Simulation summary

Calculations on NaV2O5 (space group Pmmn) (on the r2SCAN+D3 structure) with PBEsol+U (remark: on the structure from r²SCAN+D3) yield an electronic permittivity of 8.55. When it is measured, the electronic permittivity is 4.9 (single crystal, along a, 300 K, oscillator fit to infrared reflectivity).
With vdW-DF2, we obtain for zinc-blende gallium(III) antimonide an elastic constant C33 of 54.1 GPa, an elastic constant C44 of 28.6 GPa and an elastic constant C66 of 28.6 GPa. As measured, GaSb (F-43m) has a C44 of 43.22 GPa (zinc blende, single crystal, 296 K, ultrasound).
With PBE0, we obtain for half-Heusler GdPdBi (remark: in its own antiferromagnetic order) a magnetic moment of 0.00 μB per atom.
Calculations on tetragonal yttrium orthophosphate with r²SCANh yield a formation energy of -3.33 eV per atom.
With MS2, we obtain for orthorhombic CaZrO3 (space group Pnma) an elastic constant C33 of 264 GPa, an elastic constant C44 of 83.0 GPa and an elastic constant C66 of 94.6 GPa.
Calculations on rhombohedral BFO (space group R3c, No. 161) with RPBE yield a formation energy of -1.08 eV per atom.
Calculations on BiCu3S3 (space group P2_12_12_1, No. 19) with LDA (remark: it relaxed far from the starting structure) yield a volume of 17.0 Å³ per atom. Measurements on BiCu3S3 (P212121) find a volume of 19.26 Å³/atom (diffraction).
With HSEsol, we obtain for MgFe2O4 (space group Imma) a highest phonon at Γ with LO-TO splitting of 751 cm⁻¹.
Calculations on β-nickel monoaluminide with r²SCAN-L yield a formation energy of -0.64 eV per atom. Measurements on it find a formation enthalpy of -28.3 kcal/mol (CsCl type, 298 K).
Calculations on C15 NbCr2 (space group Fd-3m) with LAK yield a lattice constant a of 7.215 Å. In experiments on it, a = 6.99 Å (MgCu2 type).
Calculations on Lu5Sn3 (space group P6_3/mcm, No. 193) with AM05 yield a volume of 25.5 Å³ per atom.
With revPBE+D3, we obtain for Zr2Ag (space group I4/mmm, No. 139) a volume of 20.2 Å³ per atom. In experiments on it, the volume is 21.08 Å³/atom (diffraction).
Calculations on AlB2-type MnB2 (space group P6/mmm) with rVV10 yield a spin moment of Mn of 2.11 μB. Experiment gives MnB2 (P6/mmm) an ordered moment of 2.6 μB (for Mn, 77 K).
Calculations on ZnCr2Se4 (space group Fd-3m, No. 227) (on the r2SCAN structure) with LC-ωPBE yield a calculated band gap of 5.52 eV. In experiments on ZnCr2Se4 (Fd-3m), the optical gap is 1.28 eV (at room temperature, by optical measurement, on a single crystal).
With PBE0, we obtain for KV4O10 (space group Cmcm, No. 63) (remark: in its own antiferromagnetic order) a magnetic moment of 0.00 μB per atom.
Calculations on zinc aluminate spinel with r2SCAN yield a highest phonon at Γ with LO-TO splitting of 832 cm⁻¹.
Calculations on half-Heusler HfPdSn (space group F-43m) with revPBE yield a formation energy of -0.68 eV per atom.
Calculations on tetragonal CsAuCl3 perovskite (space group I4/mmm) with revPBE yield a formation energy of -1.05 eV per atom.
With PBE0, we obtain for Nd2Te3 (space group Pnma) (on the r2SCAN+rVV10 structure) (remark: 4f levels left out) a calculated least direct gap of 0.97 eV. In the lab, Nd2Te3 (Th3P4 type, I-43d) shows a band gap of 0.6 eV.
With r²SCANh, we obtain for Mn5Si3O12 (space group Ia-3d, No. 230) (remark: in the listed cell's axes, as a mean over any domains of the calculated C2/c structure) an elastic constant C11 of 242 GPa, an elastic constant C12 of 117 GPa, an elastic constant C13 of 117 GPa, an elastic constant C33 of 242 GPa, an elastic constant C44 of 58.9 GPa and an elastic constant C66 of 58.9 GPa.
With PBEsol, we obtain for LaSbS2Br2 (space group P21/c) a volume of 27.3 Å³ per atom. Experimentally, LaSbS2Br2 (P21/c) has a volume of 28.48 Å³/atom (diffraction).
Calculations on diiron arsenide (space group P4/nmm, No. 129) with r²SCAN+D3 yield a longitudinal speed of sound of 4.51 km/s, a transverse speed of sound of 2.06 km/s and a Debye temperature of 284 K. Measurements on Fe2As (P4/nmm) find a Debye temperature of 296 K (polycrystal, calorimetric, low-temperature specific heat).
With PBE+D3, we obtain for CuMnO2 (space group C2/m, No. 12) a volume of 11.4 Å³ per atom. When it is measured, the volume is 11.38 Å³/atom (diffraction).
Calculations on rock-salt dysprosium monoarsenide with LDA yield a formation energy of -1.59 eV per atom. Experiment gives DyAs (Fm-3m) a formation enthalpy of -78.1 kcal/mol (NaCl structure).